Calculated properties

Q: What does MACE-MPA-0 (machine-learned potential) give for Ga2In2BN5 (Imm2)?
A: The mean atomic volume is 11.7 Å^3/atom.

Task: estimate the DFT (PBEsol) result for Ta2WVC4 (Pmm2).
Answer: mean atomic volume 10.5 Å^3/atom

Q: What does PET-OMat-S (machine-learned potential) give for Heusler MnCo2Si (Fm-3m) (+1% biaxial strain parallel to (001))?
A: The mean atomic volume is 11.2 Å^3/atom.
When unstrained MnCo2Si (Fm-3m) is measured, the volume is 11.09 Å³/atom (diffraction).

Q: What does r2SCAN meta-GGA give for Mg2LaHgP3 (P63/mmc) (-1.2% uniaxial strain along [11-20])?
A: The mean atomic volume is 24.0 Å^3/atom.

Task: estimate the r2SCAN+D3(BJ) result for AlBr2I (P-1) (at a pressure of 2 GPa).
Answer: mean atomic volume 30.9 Å^3/atom

Task: estimate the N12 result for Cu2InGaTe4 (I-42m) (+1.5% biaxial strain parallel to (001)).
Answer: mean atomic volume 28.8 Å^3/atom

Q: What does DFT-LDA give for PtAs2O2 (R-3m) (at a pressure of 3 GPa)?
A: The mean atomic volume is 14.7 Å^3/atom.

Q: What does HSE06 hybrid DFT give for BaCaAu2Ag2 (P-3m1) (at a pressure of 8 GPa)?
A: The mean atomic volume is 23.0 Å^3/atom.

Q: What does DFT (PBEsol) give for ScAlN2 (P3m1)?
A: The mean atomic volume is 12.2 Å^3/atom.

Task: estimate the DFT-LDA result for CdZn3Se3Te (Cm) (-3% uniaxial strain along [001]).
Answer: mean atomic volume 24.2 Å^3/atom

Q: What does HSEsol give for Ag2CuSnS4 (Fmm2)?
A: The mean atomic volume is 21.4 Å^3/atom.

Task: estimate the PET-OMAD-S (machine-learned potential) result for Nb5W (Cmmm).
Answer: mean atomic volume 17.2 Å^3/atom

Task: estimate the SevenNet-0+D3(BJ) (machine-learned potential) result for InGaP2 (P3m1) (at a pressure of 0.5 GPa).
Answer: mean atomic volume 22.6 Å^3/atom

Task: estimate the DFT (PBEsol) result for CuPbAsO4 (P-1) (+0.75% biaxial strain parallel to (001)) (remark: doubtful: a label or description may not fit the structure that was computed).
Answer: mean atomic volume 15.2 Å^3/atom

Task: estimate the r2SCAN+rVV10 result for Mo2SSe2Te (P3m1).
Answer: mean atomic volume 21.1 Å^3/atom

Task: estimate the r2SCAN meta-GGA result for HgGa2SnAs4 (I-42m).
Answer: mean atomic volume 25.5 Å^3/atom

Task: estimate the r2SCAN meta-GGA result for InAlSb2 (P3m1) (-0.75% biaxial strain in the (0001) plane).
Answer: mean atomic volume 31.9 Å^3/atom

Q: What does HISS give for In6P2As3Sb (P-4m2)?
A: The mean atomic volume is 27.9 Å^3/atom.

Q: What does DFT-LDA give for Ti2TaSb (P4/mmm)?
A: The mean atomic volume is 17.1 Å^3/atom.

Task: estimate the PET-MAD-S 1.6 (machine-learned potential) result for W3TiC4 (Amm2).
Answer: mean atomic volume 10.5 Å^3/atom

Q: What does HSE06 hybrid DFT give for SrYGa (I4/mmm)?
A: The mean atomic volume is 32.8 Å^3/atom.

Q: What does mBEEF give for SrAg2Ga2 (I4/mmm)?
A: The mean atomic volume is 22.2 Å^3/atom.

Task: estimate the r2SCAN meta-GGA result for In6P4SbAs (Cm) (-1.5% biaxial strain parallel to (010)).
Answer: mean atomic volume 27.1 Å^3/atom

Q: What does r2SCAN meta-GGA give for CdAlNO (Pmc2_1)?
A: The mean atomic volume is 12.7 Å^3/atom.